DFT results

Calculations on a neutral Mg vacancy (next to 10 Mg and 2 Sn) in Mg6SnAs (Amm2) (32-atom cell, from the pure elements) with DFT-PBEsol yield a formation enthalpy of 0.35 eV.

Calculations on vanadium replacing Nb in NbMoSe2Te2 (No. 187) (25% V doping) with PBE+D3(BJ) yield a net spin magnetic moment per cell of 1.504 μ_B and a largest single-site spin moment (m_max) of 0.881 μ_B.

Calculations on TaNbWCo9 (No. 160) with PET-OMat-S (machine-learned potential) yield a shear modulus (VRH average) of 118.9 GPa, an E_Hill of 303.8 GPa, an elastic constant C11 of 401.6 GPa, an elastic constant C12 of 161.7 GPa, an elastic constant C13 of 124.4 GPa and an elastic constant C33 of 423.9 GPa.

Calculations on Hf2CN (No. 164) with PET-OMAD-S (machine-learned potential) yield an E_f of -1.35 eV per atom.

Calculations on In2AlN2P (No. 8) with DFT-r2SCAN yield a volume per atom of 16.9 Å³ per atom.

With r2SCAN+D3(BJ), we obtain for ZrSn2S6 (C2/m) an E_f of -0.96 eV per atom.

With PET-OMat-S (machine-learned potential), we obtain for the (100) surface of PdNiGe2 (Pmn21) (5.3 Å film) a surface energy of 1.04 J/m².

With DFT-r2SCAN, we obtain for a neutral vacant Ti site (Vac(Ti)) (next to 3 C and 3 N) in Hf3Ti3C2N4 (No. 8) (calculated in a cell of 36 atoms) a mean radial shift ⟨Δr⟩ of the defect's first neighbours (negative if inward) of 0.112 angstrom and a maximum change in position of a host atom of 0.157 angstrom.

With DFT-PBEsol, we obtain for PbZnS2 (Cm) a calculated lowest direct bandgap of 1.485 eV.

With DFT-r2SCAN, we obtain for ScBiO2Se (No. 63) a conduction-band effective mass of 0.56 m₀.

With DFT-PBE, we obtain for the (11-20) surface of In3P2As (P3m1) (8.3 Å film) (remark: doubtful: it includes the strain energy of another functional's geometry) a surface energy of 0.54 J/m².

With SCAN, we obtain for N replacing O (N(O)) (next to 2 Mg and 4 Zn) in Mg2ZnO3 (No. 139) (6.67% N doping, +0.75% biaxial strain in the (001) plane) (remark: doubtful) a net spin magnetic moment per cell of 1 μ_B.

Calculations on the (11-20) surface of NiCu2Al4 (R3m) (6.9 Å film) with DFT-PBE yield a D(E) averaged from about 0.2 eV below to about 0.2 eV above EF of 0.515 states/eV per atom.

Calculations on Ga4AlAs5 (No. 82) with DFT-PBEsol yield a B0 of 71 GPa.

Calculations on PdPtSi (No. 6) with DFT-PBEsol yield a D(E) averaged from about 0.4 eV below to about 0.4 eV above EF of 0.193 states/eV per atom.

Calculations on Sb3Al2GaP2As4 (No. 8) with rev-vdW-DF2 yield an E_f of -0.12 eV per atom.

Calculations on the (10-10) surface of Hf2S (P63/mmc) (8.8 Å film) with DFT-PBE yield an electron work function of 3.91 eV.

With DFT (LDA), we obtain for CoNi2Al3 (No. 11) a calculated VBM–CBM gap of 0.00 eV.

With DFT-r2SCAN, we obtain for BiSbSeTe2 (No. 160) (remark: doubtful: it includes the strain energy of another functional's geometry) an E_f of -0.24 eV per atom.

With DFT (LDA), we obtain for the (11-20) surface of MgCd2ZnO4 (P3m1) (8.5 Å film) (remark: doubtful: it includes the strain energy of another functional's geometry) a surface energy of 1.15 J/m².

With DFT-r2SCAN, we obtain for monoclinic CsH2PO4 (No. 11) a volume per atom of 14.5 Å³ per atom. When CsH2PO4 (P21/m) is measured, the volume is 14.67 Å³/atom (diffraction).

With DFT-PBE, we obtain for InSbY3Al3N8 (No. 6) a volume per atom of 14.3 Å³ per atom.

With DFT-PBEsol, we obtain for the (100) surface of Re2RuPtSi2 (No. 31) (d_slab = 5.9 Å) a D(E) averaged from about 0.2 eV below to about 0.2 eV above EF of 0.651 states/eV per atom.

Calculations on PdNi (No. 59) with SevenNet-0 (machine-learned potential) yield a volume per atom of 13.3 Å³ per atom.

With DFT-PBEsol, we obtain for the (0001) surface of A-type Sc2O3 (d_slab = 5.5 Å) a calculated VBM–CBM gap of 3.95 eV. Experiment gives bulk Sc2O3 (cubic, Ia-3) a band gap of 6.0 eV.

Calculations on an atomically thin sheet of GeBiSbTe4 (No. 160) (2-layer) with HSEsol yield a calculated VBM–CBM gap of 0.75 eV. Measurements on bulk GeBiSbTe4 (trigonal, R-3m) find a band gap of 0.2 eV.

With DFT-PBE, we obtain for HfTiTe10 (No. 38) a D(E) averaged from about 0.4 eV below to about 0.4 eV above EF of 0.183 states/eV per atom.

With DFT-PBE, we obtain for BaCdPbO4 (No. 107) a volume per atom of 16.8 Å³ per atom.

With DFT-r2SCAN, we obtain for WMo2 (No. 164) a lattice parameter a of 4.471 angstrom, a cell parameter along the c axis of 2.737 angstrom, a crystal density of 13.16 g cm⁻³, an average nearest-neighbor distance of 2.735 angstrom and a shortest interatomic distance d_min of 2.734 angstrom.

With DFT-PBEsol, we obtain for CrFeNiCu (No. 99) a volume per atom of 10.9 Å³ per atom.

Calculations on the (100) surface of YCuAsP (P4/nmm) (3.8 Å film) with DFT-PBEsol yield a D(E) averaged from about 0.2 eV below to about 0.2 eV above EF of 0.356 states/eV per atom.

Calculations on an atomically thin sheet of BiSbTe3 with DFT-HSE06 (remark: doubtful) yield an ionization energy of 5.37 eV.